At the SevenNet-0 (machine-learned potential) level, PtNiAl2 [P4/mmm] (remark: doubtful: it relaxed to a cell whose proportions differ from the given one's by over 8%) shows a cell volume per atom of 13.3 Å3/atom.
According to DFT-PBEsol, Ca₂MgHgBi₄ [I4̄m2] has a cell volume per atom of 27.8 Å3/atom.
According to DFT-HSE06, MgHg₂S₃ [Cc] (+1.2% strain applied along the [010] axis) has a cell volume per atom of 24.9 Å3/atom.
At the DFT-r2SCAN level, BaNb₃O₈ [C2/m] shows a cell volume per atom of 17.5 Å3/atom.
At the DFT-r2SCAN level, K₄CdAsP [R3m] shows a cell volume per atom of 37.3 Å3/atom.
According to PET-OMat-S (machine-learned potential), VFeNi₂ [P4/mmm] (biaxially strained by -0.5% in the (001) plane) has a cell volume per atom of 11.2 Å3/atom.
According to DFT-HSE06, AgBGeO4 [I-4] has a cell volume per atom of 12.0 Å3/atom.
At the DFT-HSE06 level, SnFe3 [Pm-3m] (remark: doubtful) shows a cell volume per atom of 14.5 Å3/atom. Measurements on SnFe3 (P63/mmc) find a volume of 13.98 Å³/atom (diffraction).
According to SCAN, Na₂PtF₆ [P3̄m1] has a cell volume per atom of 12.0 Å3/atom.
At the AM05 level, HfV₂N [P4/nmm] shows a cell volume per atom of 12.4 Å3/atom.
According to SevenNet-0 (machine-learned potential), HgBe2Zn2STe4 [P1] has a cell volume per atom of 25.7 Å3/atom.
According to DFT-PBEsol, Fe4PdPtB4 [P4/m] (no spin) has a cell volume per atom of 9.2 Å3/atom.